Computed values

DFT (LDA) run on vacancy-ordered double perovskite cesium chlorostannate, -1% biaxial strain in the (001) plane finished: calculated smallest direct gap = 2.414 eV; vs experiment: unstrained Cs2SnCl6 (Fm-3m): optical gap 4.53 eV (powder, diffuse reflectance)
HSE06@PBE run on NaN3 (R-3m), at 3 GPa finished: calculated smallest direct gap = 5.667 eV